We ran GLLB-SC on YScGaN3 (No. 156) and found that its hole effective mass m_h* harmonically averaged over directions is 0.697 m₀.

We ran HSE on Mg2PtPd (No. 123) and found that its E_form is -0.93 eV atom⁻¹.

We ran GGA-PBEsol on RbIn2ClBr2 (No. 139) and found that its E_form is -1.11 eV atom⁻¹.

We ran GGA-PBEsol on TaRu5 (Cmmm) and found that its atomic volume is 14.1 Å3/atom.

We ran PET-OMAD-S (machine-learned potential) on CaIn2Ga2 (No. 164) and found that its E_form is -0.23 eV atom⁻¹.

When LiYTeSe (No. 160) is calculated with LDA, the lowest zone-center optical phonon frequency (negative if imaginary) is 106.4 cm-1, the orientationally averaged electronic relative permittivity ε_r,∞ is 8.700, the long-wavelength refractive index n_∞ averaged over polarisation directions is 2.950 and the n_e − n_o is -0.328.

We ran SCAN+rVV10 on MgZn4Se2STe2 (Cm) and found that its theoretical bandgap energy is 1.52 eV.

We ran HSE on MnFeZn2 (No. 225) and found that its N(E) within ~0.2 eV of E_F is 0.328 states/eV per atom, its spin polarisation of the electronic states near the Fermi level is -29.49 % and its maximum local spin moment is 4.087 Bohr magnetons.

When SrPt3P (No. 107) is calculated with r²SCAN, the ab-plane electron-phonon resistivity at room temperature is 115.8 μΩ-cm, the 300 K lattice-scattering resistivity along c is 73.02 μΩ-cm, the electron-phonon coupling constant λ is 1.104 and the electron mean free path λ (300 K) is 1.577 nm.

We ran GGA-PBEsol on Ga3AlN3As (P3m1) (remark: without LO-TO splitting) and found that its top zone-centre optical mode is 716 cm-1.

When chalcopyrite CuGaSe2 (I-42d) (at 2 GPa) is calculated with r²SCAN (remark: without LO-TO splitting), the top zone-centre optical mode is 257 cm-1. Experimentally, CuGaSe2 (I-42d) at ambient pressure has a highest zone-centre phonon of 257 cm⁻¹ (polarised infrared reflectivity).

We ran SevenNet-0 (machine-learned potential) on HfZr2PtS8 (No. 12) and found that its atomic volume is 22.6 Å3/atom.

When BaPdAlSi2 (No. 107) is calculated with HSE, the elastic tensor component C33 is 127.2 GPa, the elastic tensor component C44 is 53.37 GPa, the Poisson's ratio (Hill) is 0.248, the longitudinal wave speed c_L in a polycrystal is 5.117 km s⁻¹, the transverse acoustic velocity v_T in polycrystalline form is 2.963 km s⁻¹ and the θ_D^el is 357.3 K.

We ran HSE on CaCdOTe (No. 186) and found that its electron effective mass m* is 0.23 m₀.

We ran GGA-PBEsol on LiAg3Ge2O6 (No. 4) (remark: doubtful: the cell and its end members may not have kept one structure) and found that its E_mix (ref. Ag2GeO3 and Li2GeO3, both P212121) is 4.821 meV atom⁻¹.

We ran PET-OMat-S (machine-learned potential) on Ni3Rh (No. 221) and found that its shear modulus (VRH average) is 90.80 GPa, its E_VRH is 236.3 GPa, its elastic tensor component C11 is 267.7 GPa, its elastic tensor component C12 is 162.9 GPa, its elastic tensor component C44 is 131.2 GPa and its Poisson's ratio (Hill) is 0.301.

We ran PBEsol+DMFT on SrNiZnAl2 (I4mm) (on the lattice of SrPtZnAl2) and found that its largest local d moment surviving at long times in the paramagnet is 0.056 Bohr magnetons, its max. d-shell μ_inst is 0.928 Bohr magnetons and its quasiparticle mass renormalization is 1.093.

We ran GGA-PBEsol on hexagonal Mn3Sn (P63/mmc) and found that its atomic volume is 13.2 Å3/atom. When it is measured, the volume is 15.77 Å³/atom (diffraction).

We ran GGA-PBEsol on PtPdAgGa (No. 99) and found that its atomic volume is 15.0 Å3/atom.

When B2PAs (No. 122) (+1.6% biaxial strain in the (100) plane) is calculated with GFN1-xTB (tight binding), the atomic volume is 12.8 Å3/atom.

We ran rMS-RPBEl on VMoPd (No. 129) and found that its E_form is -0.19 eV atom⁻¹.

When Sc5Co4Cu (No. 123) is calculated with r²SCAN (remark: without LO-TO splitting), the top zone-centre optical mode is 323 cm-1.

We ran GGA-PBEsol on titanite-type CaAlTaO5 and found that its atomic volume is 12.5 Å3/atom. In the lab, CaAlTaO5 (P21/c) shows a volume of 12.47 Å³/atom (170 K, diffraction).

We ran HISS on TiMo7 (No. 123) (-2% biaxial strain in the (001) plane) (remark: doubtful: the k-mesh, or the interpolation on it, may be too coarse) and found that its N(E) within ~0.2 eV of E_F is 0.414 states/eV per atom.